Computed values

Task: estimate the MS-B86bl result for CsHgInCl6 in P312.
Answer: volume 37.3 Å³/atom

Task: estimate the r²SCAN result for TeO3 in R-3c (-0.8% uniaxial strain along [0001]).
Answer: volume 11.5 Å³/atom
When unstrained TeO3 (R-3c) is measured, the volume is 11.35 Å³/atom (diffraction).

Q: What does r²SCAN give for ScAg in Cmcm?
A: The volume is 20.4 Å³/atom.
Measurements on ScAg (Pm-3m) find a volume of 19.86 Å³/atom (diffraction).

Q: What does HSEsol give for MgAlSiN3 in P2_1?
A: The volume is 10.4 Å³/atom.

Task: estimate the PET-OMat-S (machine-learned potential) result for Mg2ZnO3 in Immm (uniaxial strain ∥ [001]: +1.6%).
Answer: volume 9.9 Å³/atom

Task: estimate the MS-B86bl result for CoNiAgIr in Pmm2.
Answer: volume 13.5 Å³/atom

Task: estimate the EAM (force field) result for WPt in Pmma.
Answer: volume 16.8 Å³/atom

Task: estimate the DFT-LDA result for fcc platinum (uniaxial strain ∥ [001]: +2%).
Answer: volume 14.8 Å³/atom
When unstrained Pt (Fm-3m) is measured, the volume is 15.08 Å³/atom (diffraction).

Q: What does HSE give for GdSeF in P4/nmm?
A: The volume is 18.3 Å³/atom.

Q: What does DFT-LDA give for B2 YAl?
A: The volume is 22.0 Å³/atom.

Task: estimate the r²SCAN result for Ga4PAs2Bi in Amm2.
Answer: volume 24.3 Å³/atom

Q: What does vdW-DF-cx give for CoNiCuSn2 in P3m1?
A: The volume is 15.8 Å³/atom.

Task: estimate the r²SCAN result for L12 TiIr3 (-2% biaxial strain parallel to (111)).
Answer: volume 13.8 Å³/atom
When unstrained TiIr3 (Pm-3m) is measured, the volume is 14.21 Å³/atom (diffraction).

Task: estimate the PET-OMAD-S (machine-learned potential) result for Mg3Ga in Pm-3m.
Answer: volume 20.0 Å³/atom

Task: estimate the PET-OMAD-S+D3(BJ) (machine-learned potential) result for sulfuric acid (H2SO4) in C2/c (at 1.5 gigapascals).
Answer: volume 9.7 Å³/atom
When H2SO4 (C2/c) at ambient pressure is measured, the volume is 11.15 Å³/atom (diffraction).

Task: estimate the mBEEF result for HfMnCoRh in F-43m.
Answer: volume 14.6 Å³/atom